Calculated properties

Q: What does PBEsol+SOC give for CoRu5Sn6 (C2/m) (-1.2% biaxial strain in the (001) plane)?
A: The density of states within about 0.4 eV of the Fermi energy is 1.047 states/eV per atom, the maximum atom-resolved spin moment is 1.122 μB and the maximum absolute site-resolved orbital moment m_orb is 0.105 μB.

Q: What does HSE give for Y2Cr2C3 (C2/m) (-2% biaxial strain in the (001) plane)?
A: The calculated VBM–CBM gap is 0.00 eV.

In the lab, unstrained PdTe (P63/mmc) shows a volume of 21.17 Å³/atom (diffraction).
Task: estimate the r²SCAN result for PdTe (Fm-3m) (+1.5% biaxial strain in the (001) plane).
Answer: V/N 22.1 Å³ per atom

Task: estimate the LDA result for TiRhCoGa (F-43m, No. 216) (remark: not the ground state).
Answer: density of states within about 0.2 eV of the Fermi energy 0.847 states/eV per atom, mean Fermi velocity ⟨v_F⟩ 2.322 10⁵ m/s, spin polarisation of the electronic states near the Fermi level 17.75 % and maximum atom-resolved spin moment 0.421 μB

Task: estimate the GGA-PBEsol result for Ga2O3 (Pbcn, No. 60) (remark: doubtful).
Answer: hole eff. mass (directional harmonic avg.) 2.042 m_0

Task: estimate the r²SCAN result for FePt2Pd (Pmmm).
Answer: lowest zone-center optical phonon frequency (negative if imaginary) 78.30 1/cm

Task: estimate the r²SCAN result for Mo2RuCo (P4/mmm, No. 123).
Answer: θ_D from the mean sound velocity 469.4 K

Q: What does HSE give for Cs2InSb (P21/m)?
A: The calculated VBM–CBM gap is 0.79 eV.

Task: estimate the GGA-PBEsol result for CaLaGa4 (F-43m, No. 216).
Answer: lowest zone-center optical phonon frequency (negative if imaginary) 97.37 1/cm

Q: What does MACE-MPA-0 (machine-learned potential) give for LaCoAs (I41md) (on the lattice of LaPtAs)?
A: The incompressibility is 49 GPa.

Q: What does r²SCAN give for Ba2YZrO6 (C2/m, No. 12) (+0.75% equibiaxial strain in (010))?
A: The longest Zr–neighbour distance in the first coordination sphere is 2.113 Å and the strain perpendicular to the (010) plane is -0.585 %.

Q: What does GGA-PBEsol give for Nb2SeS (Fmm2)?
A: The V/N is 16.2 Å³ per atom.

Task: estimate the BLYP result for Ca2IrO4 (I4/mmm, No. 139).
Answer: density of states within about 0.2 eV of the Fermi energy 0.512 states/eV per atom

Q: What does GW (G₀W₀@LDA) give for cubic perovskite CsPbCl3?
A: The calculated E_g (direct) is 3.193 eV.

Task: estimate the DD-r2SCANH result for CH6N4O4 (P21/c, No. 14) (under 2 GPa pressure) (remark: doubtful: the step to a band edge, which was taken from another method's bands, may not hold here).
Answer: calculated VBM–CBM gap 5.14 eV

Task: estimate the r²SCAN result for PbSn2HgTe4 (Imma, No. 74) (Imma ordering, 62% unlike pairs).
Answer: V/N 32.0 Å³ per atom